Crystal	Space group	System	Method	Result	measured
Zr2CN	R-3m, rhombohedral	-0.5% biaxial strain in the (0001) plane	PBEsol	out-of-plane strain normal to (0001) 0.318 %	-
rock salt GeSe	Fm-3m, cubic	-	LDA	V/N 21 A^3/atom	GeSe (Pnma): volume = 22.91 Å³/atom (diffraction)